First-principles data

Formula & Space group & System & experiment & Theory & Remark & Result \\
\hline
ZnHgSeTe & R3m & - & - & SevenNet-0 (machine-learned potential) & - & E$_{form}$ -0.4 eV atom⁻¹ \\
orthorhombic SrPbTi$_{2}$O$_{6}$ & Pmm2 & - & SrPbTi2O6 (alloy, P4mm): static permittivity = 813 (298 K, dielectric measurement at 100 Hz) & GGA-PBE & - & static relative permittivity 26 \\
trigonal ordered Ga$_{0.5}$Al$_{0.5}$N & P3m1 & biaxial ε$_{∥}$ = +2%, (0001) plane & - & GGA-PBE & - & CBM effective mass 0.25 m0 \\
K3Co2Cl7 & I4/mmm & - & - & GGA-PBE & - & theoretical E$_{g}$ 0.0 eV \\
B2 NiZn & - & - & - & GGA-PBE & without LO-TO splitting & maximum zone-center phonon frequency (no LO-TO splitting) 236 cm^-1 \\
rhombohedral lithium manganese phosphate & R-3 & - & - & GGA-PBEsol & not the ground state & magnetization M 0.7 μB/atom \\
TiC & P63/mmc & - & TiC (Fm-3m): volume = 10.13 Å³/atom (diffraction) & PET-OMAD-S (machine-learned potential) & - & atomic volume 12 Å³/atom \\
trigonal TiNbN$_{2}$ & P3m1 & - & - & MACE-MPA-0 (machine-learned potential) & - & atomic volume 12 Å³/atom \\
β-tin & - & - & - & GGA-PBE & - & near-Fermi-level density of states (DOS, window half-width ≈ 0.2 eV) 0.505 states/eV per atom; avg. Fermi velocity v$_{F}$ 12.31 10⁵ m/s; orientationally averaged unscreened plasma frequency 8.845 eV; Drude ħω_p (ab-plane component) 9.150 eV; c-axis unscreened plasma energy 8.201 eV; ρ × λ (directional average) 8.512 10⁻¹⁶ Ω m² \\
tetragonal ordered Sn$_{0.125}$Si$_{0.375}$Ge$_{0.5}$ & I-42m & - & - & optB88-vdW & doubtful: it includes the strain energy of another functional's geometry & E$_{form}$ 0.1 eV atom⁻¹ \\
D022 TaAl3 & I4/mmm & - & volume = 15.75 Å³/atom (293 K, diffraction) & r²SCAN & - & atomic volume 16 Å³/atom \\
monoclinic AgBiCl$_{4}$ & C2/m & - & - & PBE+D3(BJ) & - & E$_{form}$ -0.9 eV atom⁻¹ \\
Ga6AlP3As4 & R3m & - & - & SevenNet-l3i5 (machine-learned potential) & - & atomic volume 22 Å³/atom \\
monoclinic ordered In$_{0.5}$Al$_{0.5}$N & Cm & - & - & GGA-PBEsol & - & mean bond length between the Al site and its 4 nearest neighbours 1.932 angstrom \\
2H-CuInO2 & P63/mmc & - & - & PBE+D4 & doubtful: it includes the strain energy of another functional's geometry & E$_{form}$ -1.1 eV atom⁻¹ \\
rhombohedral Li$_{2}$GeWO$_{6}$ & R-3 & biaxial ε$_{∥}$ = +3.6%, (10-10) plane & - & GGA-PBE & - & lattice parameter c 13.71 angstrom; density ρ 5.891 g/cm^3; average distance from each atom to its closest neighbor 1.944 angstrom; min. O–1NN distance 1.898 angstrom; d$_{max}$ from O to its first coordination shell 2.064 angstrom; lattice strain perpendicular to the (10-10) planes -1.955 % \\